r2SCAN meta-GGA run on cubic Sr2UCoO6 (Fm-3m) finished: largest single-site spin moment (m_max) = 2.540 μ_B
PBEsol+SOC run on CaFeSb2O6 (R3) finished: largest single-site spin moment (m_max) = 3.633 μ_B, maximum absolute m_orb over all atomic sites = 0.057 μ_B
PBEsol+SOC run on Gd2Ti2O7 (C2/m) finished: largest single-site spin moment (m_max) = 6.734 μ_B, maximum absolute m_orb over all atomic sites = 0.015 μ_B [observed: Gd2Ti2O7 (pyrochlore, Fd-3m): ordered moment = 1.9 μB (for Gd, 0.25 K, less ordered Gd sublattice (1/4 of sites), 4-k model, neutron diffraction)]
rSCAN run on rhombohedral CsOsBr6 (R-3m) finished: largest single-site spin moment (m_max) = 2.081 μ_B
DFT (PBEsol) run on triclinic Li2PbMnCl6 (P-1), parallel (FM) spin order finished: largest single-site spin moment (m_max) = 4.279 μ_B
r2SCAN meta-GGA run on rhombohedral CrGaF6 (R-3), lattice fixed to that of CrAlF6 finished: largest single-site spin moment (m_max) = 2.737 μ_B
HSE06 hybrid DFT run on rhombohedral Ba3NiO4 (R-3c), biaxially strained by -0.5% in the (0001) plane finished: largest single-site spin moment (m_max) = 1.474 μ_B
LDA+U run on NaPuCO5 (P63/mmc), +1.2% biaxial strain in the (11-20) plane finished: largest single-site spin moment (m_max) = 2.385 μ_B
HSE06 hybrid DFT run on monoclinic Mn2IrO4 (P2/m) finished: largest single-site spin moment (m_max) = 4.449 μ_B
DFT-LDA run on trigonal Cu2CrGaO4 (P-3m1), ↑↑↓ spin order finished: largest single-site spin moment (m_max) = 2.569 μ_B, total energy with respect to the solution started from parallel spins = -40.10 meV per Cr atom
OFR2 run on rhombohedral CoMn2TiO6 (R3) finished: largest single-site spin moment (m_max) = 3.925 μ_B
HSE06 hybrid DFT run on paramontroseite vanadium dioxide (Pnma), +2% uniaxial strain parallel to [001] finished: largest single-site spin moment (m_max) = 0.817 μ_B
HSE06 hybrid DFT run on monoclinic MnHgF2 (C2/m), biaxially strained by +1% in the (001) plane finished: largest single-site spin moment (m_max) = 4.647 μ_B
DFT (PBEsol) run on Na2BaIrO4 (I-4m2) finished: largest single-site spin moment (m_max) = 1.522 μ_B
r²SCAN+SOC run on cubic MgVF6 (Fm-3m) finished: largest single-site spin moment (m_max) = 0.952 μ_B, maximum absolute m_orb over all atomic sites = 0.016 μ_B
PBE+U run on orthorhombic KNa2MnO3 (Pnma) finished: largest single-site spin moment (m_max) = 3.890 μ_B
DFT (PBEsol) run on monoclinic SrV2MoO8 (C2/m), (010) biaxial strain, ε_∥ = -2.25%, ε_⊥ = 0 finished: largest single-site spin moment (m_max) = 0.446 μ_B
mBJ run on trigonal Cs2NaMnH6 (P-3m1), biaxially strained by -1.5% in the (0001) plane finished: largest single-site spin moment (m_max) = 1.841 μ_B
DFT (PBEsol) run on orthorhombic Cr3Rh13 (Amm2) (remark: doubtful) finished: largest single-site spin moment (m_max) = 1.233 μ_B
DFT (PBEsol) run on 1:2 ordered perovskite barium nickel niobate, -0.75% uniaxial strain parallel to [11-20] finished: largest single-site spin moment (m_max) = 1.558 μ_B, strain energy per atom = 0.576 meV/atom, tension-positive uniaxial stress = -1.666 GPa [observed: unstrained Ba3NiNb2O9 (P-3m1): ordered moment = 1.81 μB (for Ni, 2 K, neutron powder diffraction)]
HSE12s run on NbCrSe5 (P21/m) finished: largest single-site spin moment (m_max) = 3.182 μ_B
r²SCAN+rVV10 run on triclinic ReTe2Cl12 (P-1), -2.4% uniaxial strain parallel to [001] finished: largest single-site spin moment (m_max) = 2.393 μ_B, strain energy per atom = 1.576 meV/atom, tension-positive uniaxial stress = -0.674 GPa
DFT (PBEsol) run on orthorhombic UPt (Cmcm), biaxially strained by +3.6% in the (001) plane (remark: doubtful: a label or description may not fit the structure that was computed) finished: largest single-site spin moment (m_max) = 0.995 μ_B
N12 run on orthorhombic BaPrAlO4 (Cmcm) finished: largest single-site spin moment (m_max) = 1.930 μ_B, ΔE relative to the I4mm configuration = 28.10 meV/atom
PBEsol+SOC run on tetragonal Mg6FeS6O2 (I4/mmm) finished: largest single-site spin moment (m_max) = 1.858 μ_B, maximum absolute m_orb over all atomic sites = 0.027 μ_B
HSE06 hybrid DFT run on trigonal Ag2CrO2 (P-3m1), magnetic ordering: 120° spiral finished: largest single-site spin moment (m_max) = 2.757 μ_B
DFT-LDA run on tetragonal Sc4CoCu3 (P4/mmm), biaxially strained by -1.2% in the (001) plane (remark: doubtful) finished: largest single-site spin moment (m_max) = 0.123 μ_B, strain energy per atom = 1.799 meV/atom
r2SCAN meta-GGA run on orthorhombic ErOF (erbium oxyfluoride) (Cmme) finished: largest single-site spin moment (m_max) = 2.916 μ_B
DFT (PBEsol) run on cubic Pd2MnGa (Fm-3m), lattice fixed to that of Co2MnGa finished: largest single-site spin moment (m_max) = 3.232 μ_B
r2SCAN meta-GGA run on hexagonal CsVCl3 (cesium vanadium trichloride) (P63/mmc), biaxially strained by +1.5% in the (0001) plane (remark: doubtful: the run may have ended in a false, metastable or unconverged electronic or spin state) finished: largest single-site spin moment (m_max) = 2.003 μ_B, strain energy per atom = 1.012 meV/atom, average in-plane stress (σ_xx + σ_yy)/2 (tensile > 0) = 0.535 GPa [observed: unstrained CsVCl3 (P63/mmc): ordered moment = 1.97 μB (for V, extrapolated to 0 K, by neutron scattering)]
r²SCANh run on orthorhombic K2MnSe2 (Ibam) (remark: not the ground state) finished: largest single-site spin moment (m_max) = 4.435 μ_B
HSE06 hybrid DFT run on tetragonal CrPt2In (P4/mmm) (remark: doubtful: the run may have ended in a false, metastable or unconverged electronic or spin state) finished: largest single-site spin moment (m_max) = 3.787 μ_B